Simulation summary

TASK run on Sr9Cu2Zn4O14 [C2/m] finished: calculated bandgap energy = 3.11 eV
hybrid DFT (HSE06) run on scheelite-type dysprosium niobate (remark: 4f levels left out) finished: calculated bandgap energy = 5.58 eV [lab value: DyNbO4 (monoclinic fergusonite, C2/c): band gap = 4.9 eV (powder, 300 K, diffuse reflectance)]
hybrid DFT (HSE06) run on KC2O2N5 [P-1] finished: calculated bandgap energy = 3.43 eV
hybrid DFT (HSE06) run on Ba3(BO3)P [P6_3/mmc, no. 194] finished: calculated bandgap energy = 2.27 eV
DFT (r2SCAN) run on Cd2ZnTe2Se [Cm, no. 8] finished: calculated bandgap energy = 1.14 eV
hybrid DFT (HSE06) run on antifluorite lithium selenide finished: calculated bandgap energy = 3.82 eV
hybrid DFT (HSE06) run on SrCaTi2O6 [Pmc2_1, no. 26] finished: calculated bandgap energy = 3.92 eV
DFT (r2SCAN) run on Sr2IrGa [Amm2, no. 38] finished: calculated bandgap energy = 0.00 eV
DD-RSH-CAM run on wurtzite-derived Mg2PN3 finished: calculated bandgap energy = 6.02 eV [lab value: band gap = 5.0 eV (powder, diffuse reflectance)]
r2SCAN+rVV10 run on Pr5CuBi3 [P63/mcm] (remark: 4f levels left out) finished: calculated bandgap energy = 0.00 eV
TASK run on InAlTe3 [Cc] finished: calculated bandgap energy = 1.61 eV
DD-RSH-CAM with spin-orbit coupling run on CdSiAsP [I212121] finished: calculated bandgap energy = 1.80 eV
hybrid DFT (HSE06) run on Sr3SiO5 [P4/ncc] finished: calculated bandgap energy = 5.56 eV
HSEsol run on BiScO4 [P2/c] finished: calculated bandgap energy = 2.89 eV
r2SCAN+U run on AlV2O6 [P2_1, no. 4] finished: calculated bandgap energy = 1.08 eV
hybrid DFT (HSE06) run on alpha-BaZn2As2 [Pnma, no. 62] finished: calculated bandgap energy = 0.73 eV [lab value: BaZn2As2 (tetragonal ThCr2Si2-type (beta), I4/mmm): band gap = 0.23 eV (ceramic, four-probe dc conductivity)]
DD-RSH-CAM with spin-orbit coupling run on enargite (Cu3AsS4) finished: calculated bandgap energy = 1.12 eV [lab value: band gap = 1.24 eV]
hybrid DFT (HSE06) run on Mn5CrO8 [C2/m, no. 12] finished: calculated bandgap energy = 2.36 eV
hybrid DFT (HSE06) run on CuPO4 [C2/c] finished: calculated bandgap energy = 2.27 eV
hybrid DFT (HSE06) run on SrGaTaO5 [C2/c] finished: calculated bandgap energy = 5.27 eV
hybrid DFT (HSE06) run on Cd2Sn2AsP3 [C2, no. 5] finished: calculated bandgap energy = 0.91 eV
GW (G0W0@r2SCAN) run on rutile MgF2 [P42/mnm] finished: calculated bandgap energy = 12.57 eV [lab value: optical gap = 11.8 eV (single crystal)]
DD-r2SCANH with spin-orbit coupling run on rock-salt barium oxide finished: calculated bandgap energy = 4.24 eV [lab value: band gap = 4.2 eV (single crystal)]
hybrid DFT (HSE06) run on rubidium dititanate [C2/m, no. 12] finished: calculated bandgap energy = 5.26 eV